| Compound | Space group | Case | Method | Remark | Result | lab value |
|---|---|---|---|---|---|---|
| rock-salt silver(I) fluoride | - | +2.4% uniaxial strain along [001], other dimensions held | LDA | doubtful | density of states within about 0.2 eV of the Fermi level 0.239 states/eV per atom | - |
| cubic titanium dioxide | Fm-3m | - | LDA+U | - | volume 9.2 Å³/atom | TiO2 (P42/mnm): volume 10.40 Å³/atom (diffraction) |
| rhombohedral PdPtLi4F12 | R-3m | - | PBE0@PBE | - | calculated smallest direct gap 4.545 eV | - |
| PtGeSeTe | P4/mmm | - | PBEsol | - | mean Fermi velocity 9.595 10⁵ m/s | - |
| TaVO5 | P21/m | -3% uniaxial strain along [100] | PBEsol | doubtful | electron effective mass 3.57 m_e | - |
| Mo5RuAl2 | P-4m2 | -0.8% biaxial strain in the (110) plane | PBE | doubtful | density of states within about 0.2 eV of the Fermi level 0.583 states/eV per atom | - |
| cubic RuO2 (ruthenium(IV) oxide) | Fm-3m | - | PBE | doubtful: it includes the strain energy of another functional's geometry | formation energy -0.81 eV/atom | RuO2 (P42/mnm): formation enthalpy -72.8 kcal/mol (298 K) |
| hexagonal La2O3 | P-3m1 | +2% uniaxial strain along [1-100] | PBEsol | doubtful | electron effective mass 1.41 m_e | - |